DFT results

rhombohedral BiAlO3 in R3c, -3% biaxial strain in the (0001) plane by HSE06@PBE => calculated Eg 4.0 eV
YC2 in P6/mmm by PW91 => calculated Eg 0.0 eV [experiment: YC2 (I4/mmm): band gap = 0 eV (a metal, no gap)]
Co2WMoO8 in P2 by GGA-PBEsol => calculated Eg 0.0 eV
RuPd4AlI2, 2D sheet, +2% biaxial strain in its plane by GGA-PBE => calculated Eg 0.0 eV
FeAl2O4 in Fd-3m, +1.5% biaxial strain in the (001) plane by GGA-PBEsol => calculated Eg 0.0 eV
TaNbO5 in Pm, +2.4% biaxial strain in the (001) plane, other dimensions held by HSE => calculated Eg 2.7 eV
AuInSn in Amm2 by GGA-PBEsol => calculated Eg 0.0 eV
CsKBr2 in P-3m1, +1.5% biaxial strain in the (0001) plane by LDA (VWN) => calculated Eg 4.0 eV
AlB3N4 in Pmm2 by rev-vdW-DF2 => calculated Eg 3.0 eV
Al2PSb in R3m, at 8 GPa by LDA (remark: doubtful: the gap is so narrow that the bands may be crossed or inverted) => calculated Eg 0.1 eV
Y2Sc3N5 in C2/m, +1.6% uniaxial strain along [100], other dimensions held by GGA-PBEsol => calculated Eg 0.0 eV
Ca2VN3 in C2/c by r2SCAN+D3(BJ)-ATM => calculated Eg 2.0 eV
Cd2SeTe in P3m1 by r2SCAN+rVV10 => calculated Eg 0.6 eV
Cd2MoSiO6 in Fm-3m by GGA-PBE => calculated Eg 0.0 eV
LaBiIn2O6 in P-3m1, -2.4% biaxial strain in the (0001) plane, other dimensions held by PBEsol0 => calculated Eg 3.1 eV
spinel Y2CdS4 in Fd-3m, +0.5% biaxial strain in the (001) plane by HSE06@PBE => calculated Eg 2.1 eV